With r²SCAN, we obtain for La₂Ru₂Zn₁₅ (R-3m) a ρλ along the worst axis of 40.5 ×10⁻¹⁶ Ω m².
With r²SCAN, we obtain for Mg₃Ni₂PdIn₃ (P-62m) a mean Bader basin volume V_Bader of Mg of 6.0 Å³, a mean Bader basin volume V_Bader of Ni of 19.1 Å³, a mean Bader basin volume V_Bader of Pd of 27.8 Å³ and a mean Bader basin volume V_Bader of In of 23.8 Å³.
Calculations on CoNi9Cu2 (P4/mmm) with r²SCAN yield a μ_0M_s of 0.71 T and an electron spin polarisation at ε_F of -65 %.
With r²SCAN, we obtain for Zr₂Ti₅Co₂Ni (P4/mbm) a ρλ along the worst axis of 25.1 ×10⁻¹⁶ Ω m² and a charge-current spin polarization P_j of -1 %.
Calculations on Ta₆RhSb (Pm-3) with r²SCAN yield a D(E_F) with spin-orbit interaction of 0.96 per eV per atom.
Calculations on Y8Ga3Te4S (R-3m) with r²SCAN+rVV10 yield a formation enthalpy of -1.36 eV/atom.
With r²SCAN, we obtain for Y₂CoRu₃ (R-3m) a calculated E_g of 0.00 eV.
With r²SCAN, we obtain for Sc₂CuAuC (P4/mmm) a D(E_F) with spin-orbit interaction of 0.51 per eV per atom.
Calculations on ZrTi₅Ni₆ (Cmmm) with r²SCAN yield a PDOS(E_F) of zirconium 4d orbitals per eV per atom of Zr of 0.85, a PDOS(E_F) of titanium 3d orbitals per eV per atom of Ti of 0.74 and a PDOS(E_F) of nickel 3d orbitals per eV per atom of Ni of 0.43.
With r²SCAN, we obtain for Au₂GeSb (R-3m) a calculated E_g of 0.00 eV.
Calculations on ordered AuIn₀.₅Ga₀.₅Se₂ (I-4) with r²SCAN+rVV10 yield an absorption cross section per unit volume of a small sphere in water from 400 to 700 nm of 11 μm²/μm³ and an absorption cross section per unit volume of a small sphere in water from 700 to 1350 nm of 2.9 μm²/μm³.
With r²SCAN, we obtain for Pd14CuTe (Amm2) an ω_p of 2.97 eV, a r.m.s. Fermi speed of 2.10 ×10⁵ m/s, a λ × ρ_0 of 14.0 ×10⁻¹⁶ Ω m², a lowest plasma frequency ω_p of 2.32 eV, an ω_p,max of 3.33 eV and a product of bulk resistivity and mean free path (ρ_0λ) along the optimal axis of 11.2 ×10⁻¹⁶ Ω m².
With r²SCAN+rVV10, we obtain for C3H10BaNO9P3 (P-1) a formation enthalpy of -1.33 eV/atom.
Calculations on FrTiSe₂ (C2/c) with r²SCAN+rVV10 shifted to the HSE06 gap yield a refractive index n along [010] at λ = 589 nm of 2.12, a refractive index along a* (λ = 589 nm) of 2.18 and a refractive index for 589 nm light polarised parallel to the c-axis of 2.69.
With r²SCAN+rVV10, we obtain for Ba2SnP2 (P21/c) a mean Bader basin volume V_Bader of Ba of 28.3 Å³, a mean Bader basin volume V_Bader of Sn of 27.7 Å³ and a mean Bader basin volume V_Bader of P of 36.5 Å³.
In experiments on CdSe (P63mc), the electron mass is 0.12 m_e (in the basal plane, magnetophonon effect) and the electron mass is 0.13 m_e (wurtzite, along c). Calculations on cadmoselite (cadmium selenide) with r²SCAN+rVV10 yield an in-plane electron effective mass m*_ab of 0.11 m0 and a m_e* along c of 0.10 m0.